Calculated properties

PdInSn2 (space group P-3m1) by DFT-PBEsol => atomic volume 23.5 Å3/atom
La2O3 (space group P-3m1, No. 164), +1.2% (10-10) biaxial strain by DFT (LDA) => atomic volume 15.7 Å3/atom; vs measured: unstrained La2O3 (Ia-3): volume 18.62 Å³/atom (diffraction)